We ran r²SCAN+rVV10 on PrRhI (space group P-3m1) and found that its atomic volume is 30.8 Å³ per atom.
When CoIn3 (space group P4_2/mnm) is calculated with DFT-r2SCAN, the atomic volume is 20.5 Å³ per atom. When it is measured, the volume is 20.70 Å³/atom (diffraction).
We ran DFT-r2SCAN on Pr2Tb3Si4 (space group P21/c) and found that its atomic volume is 24.6 Å³ per atom.
We ran DFT-r2SCAN on BaAs2P (space group C2/m) and found that its atomic volume is 27.2 Å³ per atom.
We ran DFT-HSE06 on Gd8MnAl7O24 (space group P-1) and found that its atomic volume is 10.5 Å³ per atom.
We ran DFT-PBEsol on BaCu9Ge4 (space group I4/mcm) and found that its atomic volume is 14.4 Å³ per atom. Measurements on it find a volume of 14.91 Å³/atom (diffraction).
When Zr2Pd3Cd (space group P4mm) is calculated with DFT-r2SCAN, the atomic volume is 18.1 Å³ per atom.
We ran DFT-r2SCAN on WSi35C36 (space group P3m1) and found that its atomic volume is 10.4 Å³ per atom.
When TaAuBe (space group Cmcm) is calculated with DFT-r2SCAN, the atomic volume is 14.1 Å³ per atom.
When CrSO4·3H2O (space group Cc) is calculated with r²SCAN+U, the atomic volume is 9.3 Å³ per atom. Experiment gives it a volume of 9.34 Å³/atom (diffraction).
When Sr2BiSbO6 (space group R-3) is calculated with DFT-r2SCAN, the atomic volume is 14.8 Å³ per atom.
When Lu15Bi16ReO48 (space group P1) is calculated with DFT-r2SCAN, the atomic volume is 15.1 Å³ per atom.
We ran r²SCAN+rVV10 on ilmenite-type CuVO3 (space group R-3) and found that its atomic volume is 9.8 Å³ per atom.
We ran DFT-r2SCAN on Co16GeSi15 (space group Fm-3m) and found that its atomic volume is 10.6 Å³ per atom.
When La6As5Te (space group C2/m) is calculated with DFT-PBEsol, the atomic volume is 29.2 Å³ per atom.
We ran DFT-r2SCAN on La3YO6 (space group R-3) and found that its atomic volume is 17.5 Å³ per atom.
We ran DFT-r2SCAN on ZrAs (space group I4_1md) and found that its atomic volume is 20.6 Å³ per atom. In experiments on ZrAs (P63/mmc), the volume is 20.16 Å³/atom (diffraction).
When AgHg2AlS4 (space group I-42m) is calculated with r²SCAN+rVV10, the atomic volume is 23.2 Å³ per atom.
When La2GeS (space group I4_1/amd) is calculated with DFT-r2SCAN, the atomic volume is 28.4 Å³ per atom.
We ran DFT (LDA) on Sr2AuGe2 (space group C2/m) and found that its atomic volume is 24.5 Å³ per atom.
When Sc7GeS5 (space group Cmcm) is calculated with DFT-r2SCAN, the atomic volume is 18.6 Å³ per atom.
We ran DFT-r2SCAN on delafossite AgAlO2 (space group R-3m) and found that its atomic volume is 11.0 Å³ per atom. Experimentally, AgAlO2 (P63/mmc) has a volume of 11.09 Å³/atom (diffraction).
We ran DFT-r2SCAN on YSc2Te (space group Pnma) and found that its atomic volume is 26.9 Å³ per atom.
When Rh7WSe36Cl24 (space group P1) is calculated with r²SCAN+rVV10, the atomic volume is 26.1 Å³ per atom.
When Tl2Cu2SnTe4 (space group Ibam) is calculated with r²SCAN+rVV10, the atomic volume is 29.6 Å³ per atom.
When Ba3Pt4Sb4 (space group Immm) is calculated with r²SCAN+rVV10, the atomic volume is 27.0 Å³ per atom.
We ran DFT-r2SCAN on AgIn3As2Te2 (space group P-4m2) and found that its atomic volume is 31.2 Å³ per atom.
We ran DFT-r2SCAN on Ti3Ga3Al2 (space group Pmmm) and found that its atomic volume is 15.6 Å³ per atom.
We ran DFT-r2SCAN on Zr3TiO8 (space group I-42m) and found that its atomic volume is 11.1 Å³ per atom.
When GdV2O4 (space group I4_1/amd) is calculated with DFT-r2SCAN, the atomic volume is 11.4 Å³ per atom.
When Li16Fe8GaB7O32 (space group C2) is calculated with DFT-HSE06, the atomic volume is 9.6 Å³ per atom.
When Zn2Sn2Sb3P (space group C2) is calculated with r²SCAN+rVV10, the atomic volume is 28.6 Å³ per atom.